Computed values

cubic BaF2 (#225) was studied in HSE06, where its computed E_g equals 8.6 eV. In experiments on it, the band gap is 10.5 eV.
The (0001) surface plane of C40 TaSi2 (6.6 Å film) was studied in r²SCAN (remark: doubtful: it includes the strain energy of another functional's geometry), where its specific surface energy equals 2.5 J/m2.